Computed values

vdW-DF3-opt1 run on cubic CaHfIrAl (F4̄3m) finished: volume = 17.7 Å3/atom
vdW-DF run on thortveitite-type In2Ge2O7 (C2/m) finished: volume = 14.2 Å3/atom; vs measured: volume 12.73 Å³/atom (300 K, diffraction)
PET-MAD-S 1.6 (machine-learned potential) run on trigonal ordered Ga₀.₅Al₁.₅AsBi (P3m1) finished: volume = 27.5 Å3/atom
DFT-HSE06 run on cubic La₇In (Fm3̄m), +1.5% uniaxial strain parallel to [110] finished: volume = 35.4 Å3/atom
DFT-HSE06 run on cubic Ni₃Ga (Pm3̄m) (remark: doubtful) finished: volume = 11.3 Å3/atom
r²SCAN+D3(BJ) run on monoclinic PNO₂Cl₆ (C2/m) finished: volume = 21.3 Å3/atom
MACE-MPA-0 (machine-learned potential) run on orthorhombic B₂NP (Pmn2₁) finished: volume = 9.0 Å3/atom
PET-MAD-S 1.6 (machine-learned potential) run on monoclinic Cd₂Zr₃O₈ (C2/m), -2.4% uniaxial strain parallel to [001] finished: volume = 14.0 Å3/atom
DFT-r2SCAN run on Hg2Pd3 (C2/m) finished: volume = 17.0 Å3/atom
rVV10 run on monoclinic Al₂Se₅ (C2/m), -1% uniaxial strain parallel to [010] finished: volume = 25.6 Å3/atom
vdW-DF-cx run on orthorhombic Ca₂SnS₄ (Pbam) finished: volume = 22.3 Å3/atom
DFT-r2SCAN run on cubic Mg₂LiAg (Fm3̄m) finished: volume = 18.3 Å3/atom
BEEF-vdW run on orthorhombic CsKPt₃Se₄ (Fmm2) finished: volume = 30.1 Å3/atom
DFT-PBEsol run on Ba2ScTaO6 (P4/mmm) finished: volume = 13.8 Å3/atom
r²SCAN+rVV10 run on trigonal PdAuPtSn₂ (P3m1) finished: volume = 19.3 Å3/atom
PET-MAD-S 1.6 (machine-learned potential) run on cubic Ra₂LaMoO₆ (Fm3̄m), -1.5% (001) biaxial strain finished: volume = 16.1 Å3/atom